First-principles data

Measurements on HfNiSn (F-43m) find a volume of 18.76 Å³/atom (diffraction). When half-Heusler HfNiSn (#216) is calculated with rVV10, the atomic volume is 19 Å³ per atom. In the lab, Zr3N4 (I-43d) shows a volume of 10.94 Å³/atom (diffraction). When Th3P4-type Zr3N4 is calculated with vdW-DF2, the atomic volume is 12 Å³ per atom. In experiments on NbN (Fm-3m), the volume is 10.50 Å³/atom (diffraction). We ran BEEF-vdW on NbN (#225) and found that its atomic volume is 11 Å³ per atom. When LiF (Fm-3m) is measured, the volume is 8.17 Å³/atom (diffraction). When LiF is calculated with revPBE+D3, the atomic volume is 8 Å³ per atom. When OsTe2 (Pa-3) is measured, the volume is 21.81 Å³/atom (diffraction). We ran HSEsol on pyrite-type OsTe2 and found that its atomic volume is 21 Å³ per atom. We ran r²SCANh on CaB3O3(OH)5·4H2O (#14) and found that its atomic volume is 8 Å³ per atom. In the lab, AlBr3 (P21/c) shows a volume of 34.16 Å³/atom (293 K, diffraction). We ran AM05 on AlBr3 (#14) (remark: it relaxed far from the starting structure) and found that its atomic volume is 112 Å³ per atom. As measured, KEuGeS4 (P21) has a volume of 25.33 Å³/atom (167 K, diffraction). We ran vdW-DF2 on KEuGeS4 (#4) and found that its atomic volume is 28 Å³ per atom. In experiments on Cs2HgCl4 (Pnma), the volume is 35.76 Å³/atom (295 K, diffraction). When Cs2HgCl4 (#62) is calculated with r²SCAN+D3, the atomic volume is 35 Å³ per atom. We ran vdW-DF2 on Heusler Rh2MnGe (Fm-3m) and found that its atomic volume is 15 Å³ per atom. In experiments on NaV2O5 (Pmmn), the volume is 12.12 Å³/atom (diffraction). We ran revPBE on alpha′-NaV2O5 and found that its atomic volume is 14 Å³ per atom. When Cs (Im-3m) is measured, the volume is 111.66 Å³/atom (78 K, diffraction). We ran r²SCAN, at 300 K with vibrations on Cs (Im-3m) and found that its atomic volume is 131 Å³ per atom. Measurements on Bi2Ga4O9 (Pbam) find a volume of 11.52 Å³/atom (293 K, diffraction). We ran vdW-DF-cx on mullite-type Bi2Ga4O9 and found that its atomic volume is 13 Å³ per atom. In experiments on Re2O7 (P212121), the volume is 14.38 Å³/atom (diffraction). When Re2O7 (P212121) is calculated with HSE06+D3 (remark: D3 may have made this false), the atomic volume is 14 Å³ per atom. Experiment gives CrB2 (P6/mmm) a volume of 7.82 Å³/atom (diffraction). We ran r²SCAN+rVV10 on AlB2-type CrB2 (#191) and found that its atomic volume is 8 Å³ per atom. When Lu5Sn3 (P63/mcm) is calculated with r²SCAN+D3, the atomic volume is 26 Å³ per atom. When AlSb (F-43m) is measured, the volume is 28.86 Å³/atom (diffraction). We ran vdW-DF2 on AlSb and found that its atomic volume is 32 Å³ per atom. As measured, SiI4 (Pa-3) has a volume of 42.98 Å³/atom (diffraction). When SiI4 (#205) is calculated with MS2, the atomic volume is 49 Å³ per atom. We ran revTPSS on Cs2PdSe8 (#142) and found that its atomic volume is 35 Å³ per atom. As measured, CsF (Fm-3m) has a volume of 27.11 Å³/atom (diffraction). When rock-salt CsF is calculated with optB88-vdW, the atomic volume is 27 Å³ per atom. Measurements on BaI2 (Pnma) find a volume of 42.18 Å³/atom (diffraction). We ran optB88-vdW on orthorhombic BaI2 (#62) and found that its atomic volume is 42 Å³ per atom. When ThMn12-type TiBe12 is calculated with DFT-PBEsol, the atomic volume is 8 Å³ per atom. Experimentally, TiRh3 (Pm-3m) has a volume of 13.96 Å³/atom (diffraction). When TiRh3 (#221) is calculated with r²SCAN+rVV10, the atomic volume is 14 Å³ per atom. When YCl3 (C2/m) is measured, the volume is 31.05 Å³/atom (diffraction). We ran vdW-DF2 on YCl3 (#12) and found that its atomic volume is 32 Å³ per atom. As measured, PbTe (Fm-3m) has a volume of 33.90 Å³/atom (diffraction). When rock-salt PbTe (#225) is calculated with r²SCAN+rVV10, the atomic volume is 34 Å³ per atom. In experiments on NaSbS2 (P-1), the volume is 23.95 Å³/atom (diffraction). When α-NaSbS2 is calculated with MS2, the atomic volume is 24 Å³ per atom. Measurements on Ir (Fm-3m) find a volume of 14.15 Å³/atom (diffraction). We ran revTPSS on Ir and found that its atomic volume is 14 Å³ per atom. In the lab, SnSe2 (P-3m1) shows a volume of 25.73 Å³/atom (diffraction). When 1T-SnSe2 (P-3m1) is calculated with r²SCAN0, the atomic volume is 28 Å³ per atom. As measured, HfPt (Pm-3m) has a volume of 16.85 Å³/atom (diffraction). We ran PET-MAD (a learned potential that was trained on r²SCAN), at its own relaxed structure and not DFT's on B33 HfPt (Cmcm) and found that its atomic volume is 19 Å³ per atom. Measurements on YB4 (P4/mbm) find a volume of 10.16 Å³/atom (diffraction). When YB4 (P4/mbm) is calculated with revTPSS, the atomic volume is 10 Å³ per atom. In the lab, CsCu2I3 (Cmcm) shows a volume of 34.94 Å³/atom (diffraction). We ran DFT (LDA) on CsCu2I3 (#63) and found that its atomic volume is 31 Å³ per atom. Experiment gives BaGa4Se7 (Pc) a volume of 26.01 Å³/atom (93 K, diffraction). When BaGa4Se7 (#7) is calculated with optB88-vdW, the atomic volume is 27 Å³ per atom.